Simulation summary

DFT-HSE06 gives Pb<sub>4</sub>CdTe<sub>5</sub> [No. 12] (on the lattice of Pb4ZnTe5) a calculated lowest direct band-gap energy E<sub>dir</sub> of 1.453 eV.
MACE-MPA-0 (machine-learned potential) predicts that NiPtSe<sub>2</sub> [No. 58] (remark: doubtful: it relaxed to a cell whose proportions differ from the given one's by over 8%) has an isotropic shear modulus μ (Hill approximation) of 16.91 GPa, a VRH-averaged elastic modulus E of 46.90 GPa, a Hill-averaged Poisson ratio of 0.387, a polycrystalline longitudinal elastic wave velocity v<sub>l</sub> of 3.127 km s⁻¹, a transverse acoustic velocity v<sub>T</sub> in polycrystalline form of 1.342 km s⁻¹ and a θ<sub>D</sub>^el of 171.6 K.
optB88-vdW predicts that V<sub>2</sub>AlO<sub>6</sub> [No. 12] (on the lattice of V2InO6) has a DOS within ~0.2 eV of E<sub>F</sub> of 0.341 states/eV per atom, a spin polarization around the Fermi energy of 98.87 % and a highest spin moment of any atom of 0.508 μ_B.
PBEsol+DMFT predicts that ZnMnO<sub>3</sub> [No. 63] has a calculated bandgap energy of 1.08 eV.
DFT-r2SCAN gives La<sub>2</sub>Au<sub>4</sub>Zn<sub>2</sub>AlGa [No. 21] (+1.8% shear strain between [100] and [010]) a ΔE vs. the undeformed cell of 0.701 meV atom⁻¹ and a τ<sub>shear</sub> of 0.586 GPa.
PET-OMat-S (machine-learned potential) gives Mo3Pd5 [Pmm2] an isotropic shear modulus μ (Hill approximation) of 67.69 GPa, a VRH-averaged elastic modulus E of 181.1 GPa, a Hill-averaged Poisson ratio of 0.338, a polycrystalline longitudinal elastic wave velocity v<sub>l</sub> of 4.999 km s⁻¹, a transverse acoustic velocity v<sub>T</sub> in polycrystalline form of 2.474 km s⁻¹ and a θ<sub>D</sub>^el of 332.4 K.
SCAN gives HgGa4As4Se [R3m] (remark: doubtful: the gap is so narrow that the bands may be inverted) an average electron effective mass of 0.02 m₀.
DFT-HSE06 gives Pb<sub>5</sub>Sn<sub>2</sub>Se<sub>7</sub> [No. 71] (Immm order with 48% unlike pairs) a calculated bandgap energy of 0.36 eV.
DFT-PBEsol predicts that Nb2PtCo3 [R-3m] (remark: doubtful: the average over energy may be far from the value at the Fermi level itself, and can even change the other way) has a DOS within ~0.2 eV of E<sub>F</sub> of 1.489 states/eV per atom.
PBEsol+DMFT gives CaMgCo2Si2 [P-3m1] (at 3 GPa) a largest local d moment surviving at long times in the paramagnet of 0.186 μ_B, a maximum short-time (τ = 0) d-shell moment of 1.328 μ_B and a mass enhancement m*/m of 1.327.
DFT-PBEsol predicts that RuCoSi<sub>4</sub> [No. 166] has a volume of 13.6 Å³/atom.
LAK predicts that Pb<sub>2</sub>ZnS<sub>3</sub> [No. 71] has an average electron effective mass of 0.27 m₀.
DFT-PBEsol predicts that MnFePtNi<sub>9</sub> [No. 99] has a length of lattice vector a of 3.537 Å, a unit-cell parameter c of 10.59 Å, a mass per unit volume of 10.45 g/cm3, an average nearest-neighbor distance of 2.470 Å, a minimum first-shell coordination distance d<sub>min</sub> of Ni of 2.450 Å and a d<sub>max</sub> from Ni to its first coordination shell of 2.561 Å.
PBEsol+DMFT predicts that FeIr<sub>3</sub> [No. 139] has a calculated bandgap energy of 0.00 eV.
DFT-HSE06 gives SnCdSe<sub>2</sub> [No. 156] a calculated lowest direct band-gap energy E<sub>dir</sub> of 1.185 eV.
mBEEF gives SrMoFeP<sub>2</sub> [No. 119] (spins parallel) a total magnetic moment per atom of 0.48 μB per atom.
DFT-r2SCAN gives MnIr2Ge [Fm-3m] a ΔH<sub>f</sub> of -0.33 eV per atom.
DFT-PBEsol gives EuNiGa<sub>6</sub> [No. 123] a ΔH<sub>f</sub> of -0.46 eV per atom.
DFT-HSE06 predicts that BaHf₂O₆Sr [R3m] has an average electron effective mass of 0.47 m₀.
DFT-r2SCAN gives beta-CuCNS [No. 186] (-4.5% uniaxial strain along [11-20]) a direction-averaged hole mass m<sub>h</sub> (harmonic mean) of 0.860 m₀, a ΔE vs. the undeformed cell of 4.360 meV atom⁻¹ and an applied uniaxial stress (σ > 0 for tension) of -1.751 GPa.
DFT-PBEsol predicts that Al₂SSeTe [Cm] (constrained to the Ga₂SSeTe lattice) has a calculated lowest direct band-gap energy E<sub>dir</sub> of 1.136 eV.
mBEEF predicts that Tl2PbBr4 [C2/m] (-2.4% uniaxial strain along [100]) has an average electron effective mass of 0.35 m₀.
DFT-PBEsol gives Ti<sub>6</sub>Al<sub>3</sub>C<sub>2</sub>N [No. 182] (+1.5% biaxial strain in the (0001) plane, other dimensions held) a DOS within ~0.4 eV of E<sub>F</sub> of 0.391 states/eV per atom, a ΔE vs. the undeformed cell of 6.577 meV atom⁻¹ and a mean in-plane stress (negative in compression) of 5.410 GPa.
DFT-HSE06 gives Cu<sub>2</sub>B<sub>2</sub>SSe<sub>3</sub> [No. 5] (C2 order with 42% unlike pairs) a mass per unit volume of 5.345 g/cm3, an average nearest-neighbor distance of 2.094 Å, a length of lattice vector a of 7.431 Å, a b-axis length of 9.401 Å, a unit-cell parameter c of 7.431 Å and an interaxial angle β in the conventional cell of 91.10 deg.
DFT-PBEsol predicts that Y<sub>2</sub>Pt<sub>10</sub>Cd<sub>3</sub>Ga [No. 38] has a volume of 16.6 Å³/atom.
DFT-r2SCAN predicts that ZrAl3-type MnPd<sub>3</sub> (+2% biaxial strain in the (100) plane) has a unit-cell parameter c of 15.91 Å, a mass per unit volume of 10.27 g/cm3, an average nearest-neighbor distance of 2.750 Å, a minimum first-shell coordination distance d<sub>min</sub> of Mn of 2.736 Å, a d<sub>max</sub> from Mn to its first coordination shell of 2.848 Å and a strain along the (100) plane normal of -2.845 %. Experiment gives unstrained MnPd3 (I4/mmm) a = 3.913, c = 15.496 Å (diffraction).
DFT-HSE06 gives IrBi₂ [#12] a volume of 26.0 Å³/atom.
LAK gives Mg<sub>6</sub>BiSbN [No. 216] (+3% biaxial strain in the (001) plane, other dimensions held) a DOS within ~0.2 eV of E<sub>F</sub> of 0.377 states/eV per atom.
GFN1-xTB (tight binding) gives HfTi<sub>3</sub>Se<sub>8</sub> [No. 12] (remark: doubtful: it relaxed to a cell whose proportions differ from the given one's by over 8%) a DOS within ~0.4 eV of E<sub>F</sub> of 1.657 states/eV per atom.
DFT-r2SCAN gives SrMg<sub>2</sub>La [No. 225] (remark: without LO-TO splitting) a highest phonon wavenumber at q = 0 (without LO–TO splitting) of 189 1/cm.
DFT-PBEsol gives Zn3Al2S5Se [R3] (+2% biaxial strain in the (0001) plane) an average electron effective mass of 0.21 m₀.
BEEF-vdW predicts that Ag3Ge [Pmmn] has a calculated bandgap energy of 0.00 eV.